Simulation summary

hybrid DFT (HSE06) predicts that CaAl₂Se₄ (space group No. 66) has a calculated smallest direct gap of 3.987 eV. r2SCAN+D4 gives BaHBrCl (space group No. 6) (biaxial ε∥ = -0.5%, (001) plane) a calculated smallest direct gap of 5.650 eV. hybrid DFT (HSE06) predicts that MgO₂ (space group No. 205) (+3% [001] uniaxial strain, lateral dimensions fixed) has a calculated smallest direct gap of 6.497 eV, an energy relative to the unstrained cell of 6.422 meV/atom and a uniaxial stress, positive in tension of 6.978 GPa. As measured, MgO2 (Pa-3) has an optical gap of 4.41 eV (nanostructure, UV-Vis absorption). N12 predicts that Sn₃GeO₈ (space group No. 115) (biaxial ε∥ = -2%, (110) plane) has a calculated smallest direct gap of 1.839 eV. HSE12s gives CsNO3 (space group R3m) a calculated smallest direct gap of 5.779 eV. evGW0@r2SCAN gives NbRhSn (space group F-43m) (+1.5% uniaxial strain along [111]) a calculated smallest direct gap of 1.516 eV. TASK gives K₂LiSb (space group No. 216) a calculated smallest direct gap of 2.952 eV. mTASK predicts that MgAg₂SiS₄ (space group No. 121) has a calculated smallest direct gap of 3.500 eV. HSE06@PBE predicts that KNO₃-III ((101̄0)-plane biaxial strain: +1%, cell clamped out of plane) has a calculated smallest direct gap of 5.162 eV. DFT-PBEsol gives beta-SrCN2 (space group R-3m) a calculated smallest direct gap of 4.202 eV. TPSSh gives K₂CaMgAs₂ (space group No. 115) a calculated smallest direct gap of 1.996 eV. hybrid DFT (HSE06) predicts that Cs₂Ga₂BrCl₅ (space group No. 1) (biaxial ε∥ = -1%, (001) plane) has a calculated smallest direct gap of 4.802 eV. r2SCANh predicts that Mg₂ZnHgS₄ (space group No. 111) has a calculated smallest direct gap of 2.766 eV. hybrid DFT (HSE06) gives SnSi₇ (space group No. 38) (+2.25% [001] uniaxial strain, lateral dimensions fixed) a calculated smallest direct gap of 0.985 eV. HISS gives SrCdF₄ (space group No. 88) (cell parameters taken from SrZnF₄) a calculated smallest direct gap of 7.694 eV. hybrid DFT (HSE06) gives Al₅P₂Sb₃ (space group No. 119) a calculated smallest direct gap of 1.348 eV. r2SCAN+D3(BJ)-ATM+SOC predicts that BaPdO3 (space group P63mc) has a calculated smallest direct gap of 2.082 eV. evGW@r2SCAN predicts that ZnReO₃ (space group No. 148) has a calculated smallest direct gap of 1.438 eV. rVV10 predicts that ZrTiS₄Br₄ (space group No. 5) has a calculated smallest direct gap of 0.992 eV. r2SCAN+SOC gives CdGa₄P₄Se (space group No. 160) (uniaxial strain ∥ [0001]: -0.5%) a calculated smallest direct gap of 1.592 eV. DFT (r2SCAN) predicts that GaAl₅N₆ (space group No. 156) has a calculated smallest direct gap of 3.809 eV. DD-PBE0 predicts that CsBaCl₃ (space group No. 127) has a calculated smallest direct gap of 8.276 eV. DFT-PBEsol predicts that Mg₅ZnO₆ (space group No. 155) has a calculated smallest direct gap of 2.728 eV. hybrid DFT (HSE06) predicts that YInSc₂Al₂N₆ (space group No. 8) (strained +3% in shear between [001] and [010]) has a calculated smallest direct gap of 2.612 eV.